TaNb7P8 (space group No. 42) by MACE-MPA-0 (machine-learned potential) (remark: without LO-TO splitting) -> highest Γ-point phonon frequency 263 cm^-1
AgO4I (space group No. 121), +1% biaxial strain in the (001) plane, other dimensions held by PBE+D3(BJ) (remark: without LO-TO splitting) -> highest Γ-point phonon frequency 763 cm^-1
Zr2VCN2 (space group No. 156) by PET-OMAD-S (machine-learned potential) (remark: without LO-TO splitting) -> highest Γ-point phonon frequency 630 cm^-1
Ba2CuTe3 (space group No. 174) by PET-OMat-S (machine-learned potential) (remark: without LO-TO splitting) -> highest Γ-point phonon frequency 214 cm^-1
Ge9Si (space group No. 160) by PET-MAD-S 1.6 (machine-learned potential) (remark: without LO-TO splitting) -> highest Γ-point phonon frequency 387 cm^-1
CaF2 (space group No. 225) by r2SCAN meta-GGA (remark: without LO-TO splitting) -> highest Γ-point phonon frequency 327 cm^-1 [expt.: highest zone-centre phonon 320 cm⁻¹ (fluorite, Raman spectroscopy)]
InAlN2 (space group No. 187) by r2SCAN meta-GGA (remark: without LO-TO splitting) -> highest Γ-point phonon frequency 683 cm^-1
Pt2Si (space group I4/mmm), +2.4% uniaxial strain along [100] by DFT (PBEsol) (remark: without LO-TO splitting) -> highest Γ-point phonon frequency 344 cm^-1
Cd3F2Br4 (space group No. 139) by PET-MAD-S 1.6 (machine-learned potential) (remark: without LO-TO splitting) -> highest Γ-point phonon frequency 509 cm^-1
tetradymite-type Sb2SeTe2 (space group R-3m), +1.5% biaxial strain in the (0001) plane by PET-OMat-S+D3(BJ) (machine-learned potential) (remark: without LO-TO splitting) -> highest Γ-point phonon frequency 182 cm^-1 [expt.: unstrained Sb2SeTe2 (rhombohedral tetradymite-type, R-3m): highest zone-centre phonon 168 cm⁻¹ (300 K, polarised micro-Raman)]
HfW (space group No. 221) by DFT-LDA (remark: without LO-TO splitting) -> highest Γ-point phonon frequency 161 cm^-1
ZnSiN2 (space group No. 160), -0.8% biaxial strain in the (0001) plane by DFT (PBE) (remark: without LO-TO splitting) -> highest Γ-point phonon frequency 995 cm^-1
LiPtIn2 (space group No. 225) by PET-OMAD-S (machine-learned potential) (remark: without LO-TO splitting) -> highest Γ-point phonon frequency 302 cm^-1
C (space group Fd-3m), -1% biaxial strain in the (001) plane by AIREBO (force field) (remark: without LO-TO splitting) -> highest Γ-point phonon frequency 1686 cm^-1 [expt.: unstrained C (diamond, Fd-3m): highest zone-centre phonon 1332.3 cm⁻¹ (triply degenerate, only first-order mode, Raman)]
CdHgSe2 (space group Pmn21) by PBEsol+D3 (remark: doubtful: this method may have relaxed the cell to another structure than the given one; without LO-TO splitting) -> highest Γ-point phonon frequency 221 cm^-1
Lu2InGaO6 (space group No. 187) by DFT (PBEsol) (remark: without LO-TO splitting) -> highest Γ-point phonon frequency 686 cm^-1
ScAlN2 (space group Cm), on the lattice of InAlN2 by DFT (PBEsol) (remark: without LO-TO splitting) -> highest Γ-point phonon frequency 647 cm^-1
TaTiN2 (space group P4/mmm), +1.6% biaxial strain in the (001) plane by DFT-LDA (remark: without LO-TO splitting) -> highest Γ-point phonon frequency 570 cm^-1
Hg4MgSeTe4 (space group R3m) by PET-OMAD-S (machine-learned potential) (remark: without LO-TO splitting) -> highest Γ-point phonon frequency 251 cm^-1
SbB3O6 (space group No. 5) by DFT-LDA (remark: without LO-TO splitting) -> highest Γ-point phonon frequency 1484 cm^-1
AlSb (space group F-43m), -0.8% uniaxial strain along [110] by DFT (PBEsol) (remark: without LO-TO splitting) -> highest Γ-point phonon frequency 313 cm^-1 [expt.: unstrained AlSb (F-43m): highest zone-centre phonon 319 cm⁻¹ (infrared reststrahlen reflectivity)]
Cd3PbS3Se (space group P3m1) by DFT (PBE) (remark: without LO-TO splitting) -> highest Γ-point phonon frequency 277 cm^-1
orthorhombic SiSe2 (space group Ibam) by PET-OMat-S+D3(BJ) (machine-learned potential) (remark: without LO-TO splitting) -> highest Γ-point phonon frequency 489 cm^-1 [expt.: highest zone-centre phonon 515 cm⁻¹ (bulk chain structure of edge-sharing tetrahedra, Raman)]
HfSnSi2O8 (space group No. 119), -3.6% biaxial strain in the (001) plane, other dimensions held by MACE-MPA-0 (machine-learned potential) (remark: without LO-TO splitting) -> highest Γ-point phonon frequency 1077 cm^-1